{"formula": "HfO4Zr", "sg": "R-3m, #166", "xc": "vdW-DF", "remark": "doubtful: it includes the strain energy of another functional's geometry", "ΔEf [eV atom⁻¹]": -3.60}
{"formula": "γ-CuBr", "sg": "F-43m", "xc": "PBE+U", "theoretical bandgap energy [eV]": 1.81, "experiment": "band gap 3.07 eV (1.6 K)"}
{"formula": "L21 Au2InLu", "xc": "vdW-DF-C09", "density of states within about 0.2 eV of the Fermi energy [states/eV per atom]": 0.417, "average Fermi velocity [10⁵ m/s]": 8.997}
{"formula": "AuIn3P4", "sg": "Pmmm, #47", "xc": "r2SCAN", "theoretical bandgap energy [eV]": 0.00}